First-principles data

Task: estimate the HSE result for ZrTi2Si2 in P4/mbm.
Answer: density of states within about 0.2 eV of the Fermi level 0.592 states/eV per atom, shear modulus (Hill average) 103.3 GPa, Young's modulus (Hill average) 251.6 GPa, elastic constant C11 339.0 GPa, elastic constant C12 58.96 GPa and elastic constant C13 90.67 GPa

Q: What does GGA-PBEsol give for orthorhombic ScGaAl$_2$N$_4$ in Cmmm (at a pressure of 12 GPa) (remark: without LO-TO splitting)?
A: The highest zone-center phonon frequency is 778 cm⁻¹.

Task: estimate the GGA-PBEsol result for orthorhombic PdTeSe in Pmn2$_1$.
Answer: volume 22.5 Å³ per atom

Task: estimate the r2SCAN+D3(BJ) result for Ca3Sb2S4Te2 in R-3m (-0.75% biaxial strain in the (0001) plane) (remark: without LO-TO splitting).
Answer: highest zone-center phonon frequency 324 cm⁻¹

Task: estimate the PBEsol+DMFT result for tetragonal MgLaNiSi$_2$ in I-4m2.
Answer: largest lasting moment of a d shell in the paramagnet 0.035 μB, largest instantaneous moment of a d shell 0.983 μB and mass enhancement of the quasiparticles 1.131

Q: What does r²SCAN give for Ag2ZnSiS4 in I-4?
A: The lowest optical phonon at the zone centre (negative if imaginary) is 32.15 cm⁻¹, the mean lattice thermal conductivity at 300 K is 0.823 W/(m K), the lattice thermal conductivity across the c axis at 300 K is 0.866 W/(m K), the lattice thermal conductivity along the c axis at 300 K is 0.737 W/(m K) and the mean lattice thermal conductivity at 300 K with a single isotope of each element is 0.828 W/(m K).

Task: estimate the r²SCAN result for Cs3Li2Cl5 in Imm2 (on the lattice of Cs3Li2Br5) (remark: without LO-TO splitting).
Answer: highest zone-center phonon frequency 368 cm⁻¹

Task: estimate the PBEsol+D3(BJ) result for ZnCd2O3 in Cc (remark: doubtful: it includes the strain energy of another functional's geometry).
Answer: formation energy -1.15 eV per atom

Experiment gives GaTe (P63/mmc) a smallest direct gap of 1.45 eV (film, optical transmission).
Q: What does LDA give for hexagonal gallium telluride in P6$_3$/mmc?
A: The theoretical smallest direct gap is 0.520 eV.

Q: What does Stillinger-Weber (force field) give for wurtzite zinc sulfide (+2% biaxial strain parallel to (10-10), zero out-of-plane strain)?
A: The energy relative to the unstrained cell is 7.589 meV/atom and the mean in-plane stress, positive in tension is 2.942 GPa.

Task: estimate the N12 result for trigonal CaInP in P3m1.
Answer: mean electron effective mass 0.34 electron masses

Q: What does PET-OMat-S (machine-learned potential) give for rhombohedral YZrFeAl$_3$ in R3m?
A: The formation energy is -0.41 eV per atom.

Q: What does r²SCAN give for monoclinic K$_3$RbIn$_2$Sb$_2$ in Pm?
A: The formation energy is -0.46 eV per atom.

Q: What does MS-B86bl give for hexagonal SrPdAs in P6$_3$/mmc (in the SrPdP lattice)?
A: The density of states within about 0.2 eV of the Fermi level is 0.495 states/eV per atom.

Task: estimate the HSE result for monoclinic CsSnFBr$_2$ in P2$_1$/m (at a pressure of 1.5 GPa).
Answer: theoretical smallest direct gap 3.649 eV

Task: estimate the r2SCAN-L result for cubic LiNbCu$_4$ in F-43m.
Answer: density of states within about 0.2 eV of the Fermi level 0.706 states/eV per atom

Q: What does PET-OMAD-S (machine-learned potential) give for hexagonal Ca$_2$Cu$_2$SiGe in P-6m2 (in the Ca$_2$Zn$_2$SiGe lattice) (remark: without LO-TO splitting)?
A: The highest zone-center phonon frequency is 257 cm⁻¹.

Q: What does HSE give for Mg2Cd2HgTe5 in R3m (-3.6% biaxial strain in the (0001) plane)?
A: The theoretical smallest direct gap is 1.340 eV, the energy relative to the unstrained cell is 21.02 meV/atom and the mean in-plane stress, positive in tension is -2.756 GPa.

Q: What does r²SCAN give for SrGaPO in P3m1?
A: The lowest optical phonon at the zone centre (negative if imaginary) is 107.8 cm⁻¹, the mean lattice thermal conductivity at 300 K is 9.790 W/(m K), the lattice thermal conductivity across the c axis at 300 K is 10.73 W/(m K), the lattice thermal conductivity along the c axis at 300 K is 7.918 W/(m K) and the mean lattice thermal conductivity at 300 K with a single isotope of each element is 9.906 W/(m K).

Q: What does GGA-PBEsol give for ZnIn2SiN4 in I-42m?
A: The volume is 12.7 Å³ per atom.

Task: estimate the GFN1-xTB (tight binding) result for tetragonal Ga$_4$AlP$_5$ in I-4.
Answer: elastic constant C44 47.21 GPa, Poisson's ratio (Hill average) 0.272, Vickers hardness (empirical estimate) 5.626 GPa, longitudinal speed of sound in a polycrystal 5.885 km/s, transverse speed of sound in a polycrystal 3.293 km/s and elastic Debye temperature 387.9 K

Task: estimate the GGA-PBEsol result for trigonal LaY$_2$NC$_2$ in P-3m1 ((0001)-plane biaxial strain: -1%).
Answer: lowest optical phonon at the zone centre (negative if imaginary) 107.5 cm⁻¹

Task: estimate the PET-OMat-S (machine-learned potential) result for TaNb2WP4 in Pmm2.
Answer: bulk modulus 198 GPa

When ZrO2 (phase not stated) is measured, the band gap is 5.8 eV (indirect).
Task: estimate the r2SCAN+D3(BJ) result for monoclinic zirconia (ZrO$_2$) in C2/m.
Answer: theoretical band gap 4.95 eV

Q: What does vdW-DF3-opt2 give for orthorhombic TaNb$_4$Mo in Cmmm?
A: The density of states within about 0.2 eV of the Fermi level is 1.222 states/eV per atom.

Q: What does revM11 give for orthorhombic SnCl$_3$Br in Pmn2$_1$ (at a pressure of 4.5 GPa)?
A: The theoretical smallest direct gap is 9.193 eV.

In the lab, unstrained MgSe (rock salt, Fm-3m) shows a = 5.46 Å (300 K, X-ray diffraction) and a density of 4.21 g/cm³.
Q: What does r²SCAN give for rock-salt MgSe in Fm-3m (-1.5% uniaxial strain along [111])?
A: The lattice constant a is 5.448 Å, the density is 4.242 g/cm³, the mean distance to the nearest neighbour is 2.724 Å, the shortest distance from Se to its first shell of neighbours is 2.724 Å, the longest distance from Se to its first shell of neighbours is 2.724 Å and the mean transverse strain is 0.324 %.

Task: estimate the r²SCAN result for AlCoF6 in R-3, No. 148.
Answer: density 3.685 g/cm³, mean distance to the nearest neighbour 1.819 Å, lattice constant a 4.921 Å, lattice constant c 12.89 Å and mean distance from the Al site to its 6 nearest neighbours 1.805 Å

Q: What does GGA-PBEsol give for tetragonal Mg$_5$CdZn$_2$O$_8$ in P4/mmm?
A: The elastic Debye temperature is 645.9 K.

Task: estimate the r²SCAN result for hexagonal TaTe in P-6m2.
Answer: density of states within about 0.4 eV of the Fermi level 0.647 states/eV per atom and highest zone-centre vibration of the computed cell 201.3 cm⁻¹

Q: What does r2SCAN+rVV10 give for trigonal NaAgPtH$_6$ in P312?
A: The formation energy is -0.13 eV per atom.

Q: What does optPBE-vdW give for HgSc2SeTe3 in P1, No. 1?
A: The mean electron effective mass is 0.41 electron masses.